When hexagonal Pd2PoSn in P-6m2 is calculated with DFT-PBE, the cell volume per atom is 22.5 Å3/atom.

We ran r2SCAN+rVV10 on tetragonal HfTaTe in P4/nmm and found that its cell volume per atom is 22.9 Å3/atom.

We ran DFT-r2SCAN on Ta3C2S2 in P-3m1 and found that its cell volume per atom is 14.7 Å3/atom.

As measured, GaO(OH) (Pnma) has a volume of 8.22 Å³/atom (293 K, diffraction). When rhombohedral gallium oxide hydroxide in R3m is calculated with r2SCAN+rVV10, the cell volume per atom is 8.7 Å3/atom.

When orthorhombic CuSiTi in Pnma is calculated with r2SCAN+rVV10, the cell volume per atom is 13.5 Å3/atom.

In experiments on ZrI2 (P21/m), the volume is 31.61 Å³/atom (diffraction). We ran vdW-DF3-opt2 on rhombohedral zirconium(II) iodide in R3m and found that its cell volume per atom is 30.2 Å3/atom.

We ran r2SCAN+rVV10 on trigonal S2TiTl2 in P-3m1 and found that its cell volume per atom is 22.5 Å3/atom.

We ran DFT-r2SCAN on hexagonal AgPbYb in P-6m2 and found that its cell volume per atom is 25.0 Å3/atom.

We ran DFT-r2SCAN on orthorhombic BaPd3Zn2 in Cmmm and found that its cell volume per atom is 19.1 Å3/atom.

Experimentally, Ag2InSc (Fm-3m) has a volume of 18.97 Å³/atom (diffraction). We ran r2SCAN+rVV10 on cubic Ag2InSc in Fm-3m and found that its cell volume per atom is 18.8 Å3/atom.

When monoclinic S4SiSn2 in P21 is calculated with r2SCAN+rVV10, the cell volume per atom is 24.4 Å3/atom.

We ran DFT-HSE06 on Na5H5B6O14 in P-1 and found that its cell volume per atom is 10.1 Å3/atom.

We ran DFT-r2SCAN on cubic InRh2Y in Fm-3m and found that its cell volume per atom is 18.0 Å3/atom.

When rhombohedral Cl3Cs2I3Zr in R3m is calculated with r2SCAN+rVV10, the cell volume per atom is 38.3 Å3/atom.

Measurements on Ag2GeS3 (Cmc21) find a volume of 22.06 Å³/atom (diffraction). We ran DFT-HSE06 on orthorhombic Ag2GeS3 in Cmc21 and found that its cell volume per atom is 22.7 Å3/atom.

When hexagonal LiMg2Zr in P-6m2 is calculated with DFT-r2SCAN, the cell volume per atom is 21.8 Å3/atom.

In experiments on BaNaP (P-62m), the volume is 28.37 Å³/atom (diffraction). We ran r2SCAN+rVV10 on tetragonal BaNaP in P4/nmm and found that its cell volume per atom is 28.0 Å3/atom.

We ran DFT-r2SCAN on LiCu3S8 in P-4 and found that its cell volume per atom is 20.0 Å3/atom.

When LiTlO2 in I41/amd is calculated with DFT-r2SCAN, the cell volume per atom is 12.0 Å3/atom.

We ran DFT-r2SCAN on rhombohedral In4P6Sr3Zn2 in R-3m and found that its cell volume per atom is 24.4 Å3/atom.

When hexagonal Ra2SiZn in P63/mmc is calculated with DFT-PBEsol, the cell volume per atom is 37.2 Å3/atom.

When orthorhombic AuHS in Aem2 is calculated with r2SCAN+D4, the cell volume per atom is 18.1 Å3/atom.

We ran r2SCAN+rVV10 on triclinic BrHg2InSe3 in P1 and found that its cell volume per atom is 29.4 Å3/atom.

We ran r2SCAN+rVV10 on monoclinic Cl5Li2Pd in C2/m and found that its cell volume per atom is 20.2 Å3/atom.

In the lab, O4Y2 (P21/c) shows a volume of 17.16 Å³/atom (diffraction). When monoclinic O4Y2 in C2/m is calculated with DFT-HSE06, the cell volume per atom is 13.3 Å3/atom.

We ran r2SCAN+rVV10 on trigonal B2K2O7Sb2 in P-3m1 and found that its cell volume per atom is 13.4 Å3/atom.

We ran DFT-r2SCAN on orthorhombic H2ILiSr in Cmcm and found that its cell volume per atom is 21.1 Å3/atom.

When tetragonal H8LaTh in P4/mmm is calculated with DFT-PBE, the cell volume per atom is 8.8 Å3/atom.

We ran DFT-r2SCAN on rhombohedral InO6SbZn2 in R3 and found that its cell volume per atom is 11.3 Å3/atom.

When rhombohedral lithium hexachloroniobate in R-3 is calculated with r2SCAN+D4, the cell volume per atom is 23.4 Å3/atom.

When tetragonal Br2HK in I4/mcm is calculated with DFT-HSE06, the cell volume per atom is 28.9 Å3/atom.

When PtIn8Bi2 in P4/mmm is calculated with DFT-r2SCAN, the cell volume per atom is 26.8 Å3/atom.